First-principles data

| formula | symmetry | case | lab value | functional | remark | highest zone-center phonon [cm⁻¹] |
|---|---|---|---|---|---|---|
| NaBiTe₂ (sodium bismuth telluride) | R3̄m | - | - | hybrid DFT (HSE06) | without LO-TO splitting | 144 |
| AlCu₂PdPt₂Ti₃ | Amm2 | - | - | SevenNet-l3i5 (machine-learned potential) | without LO-TO splitting | 324 |
| intermetallic IrAl₅ | Pmmm | +0.8% (010) biaxial strain | - | HISS | without LO-TO splitting | 412 |
| Ca₂PdInN (calcium palladium indium nitride) | P4/mmm | - | - | PET-OMat-S (machine-learned potential) | without LO-TO splitting | 411 |
| K3TaS2Se2 | Fmm2 | on the lattice of Rb3TaS2Se2 | - | DFT (PBEsol) | without LO-TO splitting | 422 |
| HfZr₂PtS₈ (hafnium zirconium platinum sulfide) | C2/m | - | - | DFT (r2SCAN) | without LO-TO splitting | 337 |
| SrAg2SiS4 | I222 | - | - | DFT (r2SCAN) | without LO-TO splitting | 512 |
| Y₂CF₂ | P3̄m1 | - | - | DFT (PBEsol) | without LO-TO splitting | 546 |
| LiO₈ (lithium oxide) | Cm | under 1.5 GPa | - | hybrid DFT (HSE06) | doubtful: it relaxed to a cell whose proportions differ from the given one's by over 8%; without LO-TO splitting | 1625 |
| full-Heusler SnPd₂Y | - | under 10 GPa | - | AM05 | without LO-TO splitting | 198 |
| Ag2ZnSiO4 | Pc | +0.5% uniaxial strain along [001] | - | PET-MAD-S 1.6 (machine-learned potential) | without LO-TO splitting | 906 |
| α-N | Pa-3 | at 3 GPa | N2 (Pa-3) at ambient pressure: highest zone-centre phonon 2328 cm⁻¹ (Raman) | MACE-MPA-0+D3(BJ) (machine-learned potential) | without LO-TO splitting | 2431 |
| CaMg2H6 | P4/mmm | on the lattice of SrMg2H6 | - | vdW-DF-C09 | without LO-TO splitting | 1506 |
| intermetallic CoPdNi₂ | P4/mmm | - | - | DFT (PBEsol) | without LO-TO splitting | 268 |
| intermetallic Cu₃Al | Imm2 | - | - | DFT (r2SCAN) | without LO-TO splitting | 318 |
| HgK₂SiS₃Se | Cm | - | - | hybrid DFT (HSE06) | without LO-TO splitting | 527 |
| intermetallic RuCuGa₂ | P4/mmm | - | - | DFT (r2SCAN) | without LO-TO splitting | 246 |
| intermetallic RuAl₅ | Pmmm | - | - | optPBE-vdW | without LO-TO splitting | 408 |
| intermetallic PdAuNiSn₂ | P3m1 | - | - | hybrid DFT (HSE06) | without LO-TO splitting | 209 |
| InAs (indium arsenide) | Pa3̄ | - | InAs (F-43m): highest zone-centre phonon 217 cm⁻¹ (at room temperature, by Raman scattering) | DFT (PBEsol) | without LO-TO splitting | 214 |
| OsPdP (osmium palladium phosphide) | F4̄3m | in the OsPdAs lattice | - | hybrid DFT (HSE06) | without LO-TO splitting | 264 |
| Cs₂SrMnBr₆ (cesium strontium manganese bromide) | P3̄m1 | - | - | DFT (r2SCAN) | without LO-TO splitting | 200 |
| Zr₂Hf₂CN₃ | Pmmm | - | - | DFT (PBEsol) | without LO-TO splitting | 606 |
| Sc2NiSb | Amm2 | - | - | MACE-MPA-0 (machine-learned potential) | without LO-TO splitting | 210 |